DFT results

We ran MACE-MPA-0 (machine-learned potential) on the tetragonal Sc2RhPd (110) surface (P4/mmm, No. 123) (thickness t = 11.3 Å) and found that its surface energy is 1.22 J/m2.
When the orthorhombic GaAl2PSb2 (100) surface (Imm2, No. 44) (thickness t = 10.5 Å) is calculated with HSE06 hybrid DFT, the electron affinity is 4.15 eV.
We ran SevenNet-l3i5 (machine-learned potential) on rhombohedral KIrS2 (R3m, No. 160) and found that its elastic constant C44 is 19.12 GPa, its Poisson's ratio (Hill average) is 0.324, its longitudinal speed of sound in a polycrystal is 4.058 km/s, its transverse speed of sound in a polycrystal is 2.071 km/s and its elastic Debye temperature is 251.4 K.
When Zn substituting for Ge (Zn_Ge) in monoclinic VMo4GeSi2 (C2/c, No. 15) (substituted fraction x = 1/4) is calculated with BEEF-vdW, the density of states within about 0.4 eV of the Fermi level is 0.627 states/eV per atom.
When the orthorhombic AgInTiS3 (010) surface (Cmcm, No. 63) (thickness t = 7.6 Å) is calculated with DFT (PBEsol), the surface energy is 0.48 J/m2.
When rhombohedral Al2S3 (R-3c, No. 167) is calculated with r2SCAN meta-GGA, the energy of formation is -1.22 eV/atom. In the lab, Al2S3 (P61) shows a formation enthalpy of -724 kJ/mol, or -1.501 eV/atom (single crystal, 298 K).
When a neutral N interstitial (N_i) in trigonal W3CrCN3 (P3m1, No. 156) (supercell size: 32 atoms, reference: pure elements) is calculated with HSE06 hybrid DFT (remark: doubtful: it includes the strain energy of another functional's geometry), the defect formation energy is 2.68 eV.
We ran DFT (PBEsol) on tetragonal Tl2CdGeSe4 (I-42m, No. 121) and found that its computed widest gap near the Fermi level is 0.417 eV and its computed gap between filled and empty levels is 0.417 eV. As measured, it has a band gap of 1.52 eV (polycrystal, 300 K, optical absorption).
We ran r2SCAN+SOC on the tetragonal HgSb2 (110) surface (I41/amd, No. 141) (thickness t = 4.1 Å) and found that its ionization energy is 4.41 eV.
When a neutral O monovacancy (V_O) (6-fold site) in cubic LiBa4Ta3O12 (Im-3m, No. 229) (supercell size: 40 atoms, reference: pure elements) is calculated with DFT (PBEsol), the defect formation energy is 6.48 eV.
When Cu substituting for Co (Cu_Co) in tetragonal HfRhCoIn (I-4m2, No. 119) (substituted fraction x = 1/8) is calculated with r2SCAN meta-GGA, the lattice constant a is 4.506 Å, the lattice constant c is 6.366 Å, the mean distance from the doped site to its 8 nearest neighbours is 2.770 Å and the change in volume per atom is 0.328 %.
When Zr substituting for Ti (Zr_Ti) (next to 8 Ti and 4 Zn) in tetragonal Ti4AuZn (P4/mmm, No. 123) (substituted fraction x = 1/16) is calculated with DFT (PBEsol), the density of states within about 0.4 eV of the Fermi level is 0.773 states/eV per atom.
We ran r2SCAN meta-GGA on the monoclinic CaYO2Cl (010) surface (C2/m, No. 12) (thickness t = 3.9 Å) and found that its surface energy is 0.79 J/m2.
When the tetragonal PtNi2CuAl4 (110) surface (P4mm, No. 99) (thickness t = 8.2 Å) is calculated with DFT (PBEsol), the density of states within about 0.2 eV of the Fermi level is 0.453 states/eV per atom.
When Ga substituting for Zn (Ga_Zn) in orthorhombic Fr2ZnSe2 (Ibam, No. 72) (substituted fraction x = 1/6) is calculated with r2SCAN meta-GGA, the substitution energy is 1.25 eV.
When orthorhombic HfTi3Ge2 (Fmm2, No. 42) is calculated with PET-OMAD-S (machine-learned potential), the bulk modulus is 124 GPa.
We ran DD-r2SCANH on a neutral O vacancy (site 1 of 3) in Mg2CdO3 (Cc) (36-atom cell) and found that its computed widest gap near the Fermi level is 3.567 eV and its computed gap between filled and empty levels is 3.567 eV.
We ran DFT-LDA on P substituting for S (P_S) in rhombohedral GeS (R3m, No. 160) (substituted fraction x = 1/16) and found that its substitution energy is 0.95 eV.
We ran HSE06 hybrid DFT on Ca substituting for Na (Ca_Na) (site 2 of 3) in monoclinic Na2PdO3 (C2/m, No. 12) (substituted fraction x = 1/12) (remark: doubtful: a missing or small moment may come from starting with too little spin, or none) and found that its computed widest gap near the Fermi level is 2.433 eV and its computed gap between filled and empty levels is 0.000 eV.
When a neutral W-on-Mo antisite defect (W_Mo) in rhombohedral Zr2WMo3 (R-3m, No. 166) (supercell size: 24 atoms, reference: pure elements) is calculated with PET-OMAD-S (machine-learned potential), the defect formation energy is -0.01 eV.
We ran r2SCAN meta-GGA on a neutral Al monovacancy (V_Al) (site 2 of 2) in orthorhombic Ga4Al3P7 (Imm2, No. 44) (supercell size: 28 atoms, reference: pure elements) and found that its defect formation energy is 5.31 eV.
We ran DFT-LDA on monoclinic Sr4CuAg3Zn2 (Cm, No. 8) and found that its volume is 24.0 Å³/atom.
We ran DFT-LDA on monoclinic GeSi4O10 (Cm, No. 8) and found that its computed widest gap near the Fermi level is 5.139 eV and its computed gap between filled and empty levels is 5.139 eV.
We ran HSE12s on the cubic Tl2PtCl6 (111) surface (Fm-3m, No. 225) (thickness t = 11.2 Å) and found that its computed band gap is 3.26 eV.